First-principles data

crystal, space group, method, electronic contribution to the dielectric constant from r2SCAN, measured
Ba2ThSnO6, C2/m, DFT (r2SCAN), 4.07, -
Zr3SiO8, "I-42m, #121", DFT (r2SCAN), 4.62, -
CaLiP, "P63/mmc, #194", DFT (r2SCAN), 7.45, -
ilmenite-type MgGeO3, "R-3, #148", DFT (r2SCAN), 3.38, -
SiN, "Cmc21, #36", DFT (r2SCAN), 4.68, -
BiCl3, "P63/m, #176", DFT (r2SCAN), 5.25, -
α-ZrNCl, -, DFT (r2SCAN), 4.99, "ZrNCl (R-3m): electronic permittivity = 5 (in the basal plane, optical reflectivity)"
Li2SeI6, "C2/m, #12", DFT (r2SCAN), 7.30, -